formula & symmetry & theory & average volume per atom [Å³/atom] & expt. \\
\hline
TaNb3W2Mo2 & I4mm & DFT-r2SCAN & 16.7 & - \\
AlSb (aluminium antimonide) & P63/mmc & MACE-MPA-0 (machine-learned potential) & 23.7 & AlSb (F-43m): volume 28.86 Å³/atom (diffraction) \\
ZrCoGe & P4/nmm & BEEF-vdW & 15.9 & - \\
SrAg2Te2 & Fmmm & PET-OMat-S (machine-learned potential) & 28.2 & - \\